Crystal  Space group  Theory  Remark  Formation enthalpy [eV/atom]  observed
β-U2N3  -  PBEsol  -  -1.4  U2N3 (Ia-3): formation enthalpy = -169 kcal/mol (298 K)
orthorhombic Sb2Se3  Pnma, orthorhombic  SOGGA  doubtful: it includes the strain energy of another functional's geometry  -0.2  formation enthalpy = -128 kJ/mol (at 298.15 K, by direct synthesis calorimetry)
ZrSe2  P-6m2, hexagonal  r2SCAN+D3(BJ)  -  -1.5  -
ZrTa2MoS8  Pmm2  r2SCAN+D3(BJ)  -  -1.3  -
Cu16Rh4TiTa3  P-43m, cubic  r²SCAN  -  -0.2  -
ZnAg2AsSe2S2  C2, monoclinic  r²SCAN  -  -0.2  -
AlGa4Sc3As8  Pm, monoclinic  HSE06  -  -0.7  -
Cd2GaZr5  I4/mcm, tetragonal  PBEsol  -  -0.2  -
KRh2As2  I4/mmm  HSE06  doubtful: it includes the strain energy of another functional's geometry  -0.8  -
EuH2  Pnma, orthorhombic  BEEF-vdW  doubtful: it includes the strain energy of another functional's geometry  -0.5  -
IrZr3  Pm-3n, cubic  r²SCAN  -  -0.5  -
Ni3Fe2Hf  Imm2, orthorhombic  PBEsol  -  -0.2  -